DFT results

When HgCl2 (Pnma) is measured, the band gap is 4.4 eV. DFT-HSE06 gives corrosive sublimate [Cmc2_1, #36] a theoretical direct gap Eg^dir of 4.18 eV. Experiment gives W2Zr (Fd-3m) a volume of 18.36 Å³/atom (diffraction). DFT-PBE gives W2Zr [Fd-3m, #227] an average volume per atom of 18.7 A^3/atom. r²SCAN+U predicts that Mn2O11Pb7 [R3, #146] has a net magnetic moment μ of 0.00 μB per atom. DFT-HSE06 gives CsIO6Sb4 [P6/mmm, #191] a theoretical direct gap Eg^dir of 3.62 eV. r²SCAN+rVV10 gives Rb2Pb2TeSe2 [C2/c] a crystal density of 5.25 g/cm³, an energy above the lowest-energy combination of other phases of 52 meV atom⁻¹ and a cohesive energy per atom of 3.11 eV per atom. DFT-PBE predicts that Au3Bi4Ho3 [I-43d, #220] has an average volume per atom of 26.1 A^3/atom. As measured, BiCuS2 (Pnma) has a band gap of 1.65 eV (approximate value). DFT-r2SCAN predicts that BiCuS2 [P-3m1] has a theoretical band-gap energy of 0.45 eV. vdW-DF-cx predicts that Ba3CaBiI5 [Cmmm] has an average volume per atom of 48.2 A^3/atom. G0W0 from r²SCAN gives barium monoselenide [Cmcm, #63] a theoretical direct–fundamental quasiparticle gap difference (G₀W₀, electron–hole interaction neglected) of 0.00 eV. DFT-HSE06 predicts that ClFeI5Th [P1, #1] has a Heyd–Scuseria–Ernzerhof (HSE06) energy gap Eg of 3.00 eV. r²SCAN+rVV10 gives Br4IInPb2 [I4/mcm, #140] a ΔEf of -0.88 eV per atom. a fit to the RPA's screening (on r²SCAN's bands) predicts that zinc aluminum sulfide [I-42m, #121] has a range-separation parameter of the model dielectric function of 1.26 Å⁻¹. DFT-r2SCAN gives Ga3Rh4Ru2V3 [P-3m1, #164] a net magnetic moment μ of 0.33 μB per atom. DFT-r2SCAN predicts that MgMnSe2 [P2221] has a maximum local magnetic moment of 4.39 μ_B, a Js of 0.00 T and a magnetic energy difference ΔE = E_other − EFM (lowest-energy other order) of -89 meV per magnetic atom. DFT-PBEsol predicts that RbPbCl3 [Pnma] has a ΔEf of -1.54 eV per atom. r²SCANh gives AsBe2N3 [Cmc2_1, #36] a theoretical band-gap energy of 5.09 eV.